Computed values

Crystal	Symmetry	Case	Theory	Result	measured
RbYAl8	C2/m	+1% biaxial strain in the (010) plane	PET-OMat-S (machine-learned potential)	mean atomic volume 22 Å3/atom	-
GaAl2P2N	P3m1	-	GGA-PBE	elastic tensor component C44 48.93 GPa; Poisson's ratio from the Hill-averaged bulk and shear moduli 0.272; hardness (Vickers, empirical estimate) 7.710 GPa; longitudinal acoustic velocity (polycrystalline average) 7.135 km s⁻¹; v_t (polycrystal) 3.995 km s⁻¹; elastic Debye temperature θ_D 512.1 K	-
ordered Ta0.25Nb0.75Te2	P3m1	-	PBE+D3(BJ)	mean atomic volume 25 Å3/atom	-
wurtzite indium arsenide	-	-	LDA	mean atomic volume 28 Å3/atom	InAs (F-43m): volume 27.79 Å³/atom (diffraction)
ordered Mg0.5Zn0.5Te	P3m1	-	MACE-MPA-0+D3(BJ) (machine-learned potential)	mean atomic volume 31 Å3/atom	-
HfWTi2O8	P-4m2	+3% biaxial strain in the (110) plane	CHGNet 0.3.0 (machine-learned potential)	strain energy 8.004 meV per atom; mean in-plane stress σ_∥ (positive = tensile) 3.459 GPa	-
TaS2	-	sheet, +4% biaxial strain in its plane	GGA-PBE	work function 6.0 eV	-
Z-phase NbCrN	-	-1.2% biaxial strain in the (001) plane	LAK	D(E) averaged from about 0.2 eV below to about 0.2 eV above E_F 0.350 states/eV per atom	-
ordered Sc0.5In0.5N	Pmm2	-	GGA-PBE	conduction-band effective mass 0.29 m_e	-
Ca2V2Ta2O9	P-3c1	-	PBE+U	magnetic moment per atom 0.0 μ_B/atom	-
VRuO4	Cmmm	+1.2% uniaxial strain along [001]	r²SCAN	total DOS at the Fermi energy 0.626 states/eV per atom	-
Sm3Co2Cu2P4	P-3m1	-	GGA-PBE	cell parameter a 3.924 Å; c-axis lattice parameter 14.56 Å	-
ordered Ge0.5Si2.5N4	R-3m	at 9 GPa	GFN1-xTB (tight binding)	conduction-band effective mass 0.38 m_e	-
ordered Sn0.5Si0.5O2	Pmmm	-	HSE06@PBE	calculated band gap 3.3 eV	-
Ru2CoNi	P-6m2	-	GGA-PBEsol	formation energy per atom 0.1 eV per atom	-
CaLaAg4Ge4	C2/m	-	PET-OMAD-S (machine-learned potential)	shear modulus (VRH average) 34.90 GPa; isotropic Young's modulus in the Voigt–Reuss–Hill (VRH) scheme 91.26 GPa	-